First-principles data

| crystal | symmetry | case | theory | volume [Å3/atom] | measured |
|---|---|---|---|---|---|
| Cu4AlGa2BS8 | C2 | - | GGA-PBEsol | 17 | - |
| BC5Cl2MnO5 | Fdd2 | at p = 2 GPa | r²SCAN+D3(BJ) | 15 | BC5Cl2MnO5 (Fdd2) at ambient pressure: volume 17.30 Å³/atom (173 K, diffraction) |